{"formula": "γ-In2Se3", "sg": "P61", "xc": "HSE06+D3", "energy of formation [eV/atom]": -0.6, "lab value": "In2Se3 (R3m): formation enthalpy -275.8 kJ/mol (recommended value from an assessment of experiments)"}
{"formula": "Lu15MgTi7VO40", "sg": "P1", "xc": "r²SCANh", "energy of formation [eV/atom]": -3.6}
{"formula": "D022 NbPd3", "xc": "r²SCAN+rVV10", "energy of formation [eV/atom]": -0.4}
{"formula": "Sc7Ge3S4", "sg": "I4/mmm", "xc": "r2SCAN", "energy of formation [eV/atom]": -1.6}
{"formula": "Pt15TcPS15", "sg": "P1", "xc": "r2SCAN", "energy of formation [eV/atom]": -0.5}
{"formula": "Mo5N8", "sg": "P2/m", "xc": "r2SCAN", "energy of formation [eV/atom]": -0.5}
{"formula": "Nb4PtZn2", "sg": "Cmmm", "xc": "r2SCAN", "energy of formation [eV/atom]": -0.3}
{"formula": "NiMnO3", "sg": "R3c", "xc": "r²SCAN+U", "energy of formation [eV/atom]": -1.6}